1. Yb3K2RbS6 (space group #12): PBEsol heat of formation -1.63 eV per atom
2. GaZn2AgSe4 (space group #121): r2SCAN lattice parameter along the a axis 5.824 angstrom, c-axis length 11.22 angstrom, volumetric mass density 5.448 g/cm³, mean nearest-neighbour distance 2.455 angstrom [expt.: a = 5.724, c = 11.337 Å (polycrystal, powder X-ray diffraction)]
3. Al2Ag3Sr (space group #191): r2SCAN average volume per atom 20.7 Å3/atom
4. chromium hexafluoride (space group #148), +1.5% biaxial strain in the (11-20) plane: rev-vdW-DF2 (remark: doubtful: two programs disagree under rev-vdW-DF2) average volume per atom 13.0 Å3/atom